Computed values

| crystal | space group | case | functional | remark | result | experiment |
|---|---|---|---|---|---|---|
| PbSnTe2 | R-3m | - | DFT (PBE) | - | lattice constant a 4.587 Å; lattice constant c 22.50 Å | - |
| (100) PtNiGeSi surface | P21 | 14.6 Å slab | DFT (PBE) | - | work function 4.7 eV | - |
| β-Ga2O3 | C2/m | - | DFT (r2SCAN) | - | lattice constant a 12.28 Å; lattice constant b 3.048 Å; lattice constant c 5.827 Å; density 5.877 g/cm³; mean distance to the nearest neighbour 1.868 Å; β of the conventional cell 103.8 ° | a = 12.219, b = 3.04, c = 5.805 Å (monoclinic beta, ceramic, powder XRD, on the paper's own axes), density 5.88 g/cm³ (β, X-ray density) |
| Sc5Si3 | P63/mcm | V_Si× center, 32-atom cell, Sc-rich growth conditions | DFT (PBE) | doubtful: it includes the strain energy of another functional's geometry | formation energy 1.0 eV | - |
| (100) ZrO2 surface | P42/nmc | 5.4 Å slab | DFT (r2SCAN) | doubtful: it includes the strain energy of another functional's geometry | surface energy 1.9 J/m² | ZrO2 (tetragonal, P42/nmc): mean surface energy 0.9 J/m² (nanostructure, surface enthalpy, nanocrystalline samples, area from XRD crystallite size, oxide melt solution calorimetry) |
| Ge-IV | - | - | revTPSS | - | density of states within about 0.4 eV of the Fermi level 0.213 states/eV per atom | - |
| ordered Sc0.5Al0.5N | C2/m | - | DFT (r2SCAN) | - | density 4.156 g/cm³; mean distance to the nearest neighbour 2.108 Å; lattice constant a 15.78 Å; lattice constant b 3.036 Å; lattice constant c 5.295 Å; β of the conventional cell 109.2 ° | - |
| CaAl2CGe | P3m1 | neutral Al vacancy (4-fold site), 30-atom cell, from the pure elements | DFT (PBE) | - | formation energy 0.7 eV | - |
| TiPtSi | Pnma | (001) surface, 7.3 Å film | DFT (PBEsol) | - | surface energy 2.5 J/m² | - |
| (100) TiGeSi surface | C2/c | 10.6 Å slab | DFT (PBE) | doubtful: it includes the strain energy of another functional's geometry | surface energy 1.6 J/m² | - |
| (11-20) SrSi2 surface | R-3m | 5.8 Å slab | PET-MAD-S 1.6 (machine-learned potential) | - | surface energy 0.9 J/m² | - |
| ScGaGeSiO7 | P1 | B substituting for Ge, 1 in 4 | DFT (r2SCAN) | - | net spin moment of the cell 1 μB; largest spin moment on one atom 0.457 μB | - |
| Al2ClF5 | I4/mmm | - | DFT (PBEsol) | - | formation energy -3.1 eV per atom | - |
| Ba2TaSnO6 | P4/mmm | Bi_Ta center, 1-in-4 replacement | DFT (PBE) | - | substitution energy 3.7 eV | - |
| half-Heusler LiZnP | - | - | DFT (PBEsol) | - | lattice constant a 5.661 Å | a = 5.76 Å |
| TaMoSe4 | P-6m2 | V_Se× center (next to 3 Mo), 24-atom host supercell | rev-vdW-DF2 | - | density of states within about 0.4 eV of the Fermi level 0.489 states/eV per atom | - |